With DFT (PBEsol), we obtain for Ba2GeSe2TeS in Pm a computed electronic band gap of 1.01 eV.

Calculations on a (11-20) film of InN (about 7 Å thick, with Sc for the outermost In) with r2SCAN meta-GGA yield a computed electronic band gap of 1.70 eV.

Calculations on GaAlAs2 in P3m1 with HSE06@PBE yield a computed electronic band gap of 1.50 eV.

When GaS (beta-GaS, hexagonal layered, P63/mmc) is measured, the band gap is 2.44 eV (few layers, 10.3 nm, spectroscopic imaging ellipsometry). With PBE+D3(BJ), we obtain for a sheet of β-GaS (4 layers) a computed electronic band gap of 1.77 eV.

Calculations on CoRh3Ag2Cu2 in P1 with DFT-LDA yield a computed electronic band gap of 0.00 eV.

When Si0.5Ge0.5 (alloy, amorphous) is measured, the optical gap is 1.45 eV (film, hydrogenated a-Si,Ge:H, about 50 at.% Ge, glow discharge, Tauc plot). Calculations on the (10-10) face of wurtzite SiGe in P63mc (6.8 Å film, hydrogen-capped) with HSE06@PBE yield a computed electronic band gap of 1.71 eV.

With HSE06@PBE, we obtain for the (0 0 1) face of NaBiSe2 in Fd-3m (9.1 Å film) a computed electronic band gap of 1.85 eV.

Calculations on the (0 1 0) face of GeSi2N4 in P21/m (4.4 Å film) with HSE06@PBE yield a computed electronic band gap of 1.91 eV.

With HSE06@PBE, we obtain for the (001) surface of LiSrSbS3 in P21/c (12.1 Å film) a computed electronic band gap of 2.55 eV.

Calculations on SiGe4C in Cm with PBE+D3(BJ) yield a computed electronic band gap of 0.00 eV.

As measured, RbF (Fm-3m) has a band gap of 10.0 eV (cubic NaCl). Calculations on rock-salt RbF in Fm-3m with DFT (PBEsol) yield a computed electronic band gap of 5.63 eV.

With DFT (PBEsol), we obtain for the (0 0 1) face of W2Mo in Fmmm (13.4 Å film) a computed electronic band gap of 0.00 eV.

Calculations on the (11-20) face of HfTaC2 in R-3m (6.4 Å film) with DFT (PBE) yield a computed electronic band gap of 0.00 eV.

As measured, GeSe2O6 (P21/c) has a band gap of 5.27 eV (powder, optical diffuse reflectance). With HSE06@PBE, we obtain for GeSe2O6 in P21/c a computed electronic band gap of 5.69 eV.

As measured, bulk ZrO2 (tetragonal, P42/nmc) has a band gap of 5.8 eV. Calculations on the (100) surface of ZrO2 in P42/nmc (3.6 Å film) with HSE06@PBE yield a computed electronic band gap of 5.39 eV.

Experiment gives ScC (Fm-3m) a band gap of 0 eV (a metal, no gap). Calculations on rock-salt ScC in Fm-3m with BLYP yield a computed electronic band gap of 0.00 eV.

With DFT-LDA, we obtain for CrPd3Co2O6 in C2/m a computed electronic band gap of 0.00 eV.

Calculations on the (0 1 0) face of TaIrSi2 in Pmn21 (11.2 Å film) with revPBE yield a computed electronic band gap of 0.00 eV.

With DFT (PBEsol), we obtain for HfZr5N8 in R-3m a computed electronic band gap of 0.53 eV.

With DFT (PBEsol), we obtain for the (11-20) face of GePb3C3Sn in P3m1 (7.9 Å film) a computed electronic band gap of 0.37 eV.

Calculations on HfSnSe4 in C2/m with DFT (PBE) yield a computed electronic band gap of 0.00 eV.

With HSEsol, we obtain for Al4BAs5 in R3m a computed electronic band gap of 0.91 eV.

Calculations on the (11-20) face of CdZn2S2Se in P3m1 (7.9 Å film) with r2SCAN meta-GGA yield a computed electronic band gap of 2.36 eV.

Measurements on bulk PbFCl (P4/nmm) find a band gap of 5.2 eV (single crystal, reflection spectroscopy). Calculations on the (1 0 0) face of matlockite (PbFCl) in P4/nmm (6.1 Å film) with DFT (PBE) yield a computed electronic band gap of 3.26 eV.

In the lab, GeTe (distorted rock salt, R3m) shows a band gap of 0.6 eV. With DFT (PBEsol), we obtain for β-GeTe a computed electronic band gap of 0.18 eV.

With HSEsol, we obtain for a sheet of Sn3GeTeS3Se4 a computed electronic band gap of 0.92 eV.

With r2SCAN meta-GGA, we obtain for SnGe2SiO8 in Pm a computed electronic band gap of 2.59 eV.

Calculations on a (110) film of MgAg2La (about 10 Å thick (on the ordered crystal's own axes), with Y for the outermost La) with DFT (PBEsol) yield a computed electronic band gap of 0.00 eV.

With HSE06@PBE, we obtain for InAl2P2As in Imm2 a computed electronic band gap of 1.88 eV.

With DFT (PBE), we obtain for a (001) film of Ca2CuO3 (about 12 Å thick, with Mg for the outermost Ca) a computed electronic band gap of 0.00 eV.

Calculations on GaLu3O6 in R3 with PBE0 yield a computed electronic band gap of 6.67 eV.

In experiments on bulk KSnAs (P63mc), the optical gap is 0.65 eV (from a Tauc plot for an indirect gap, at an unstated temperature, by diffuse reflectance). With DFT-LDA, we obtain for the (10-10) face of KSnAs in P63mc (7.1 Å film) a computed electronic band gap of 0.36 eV.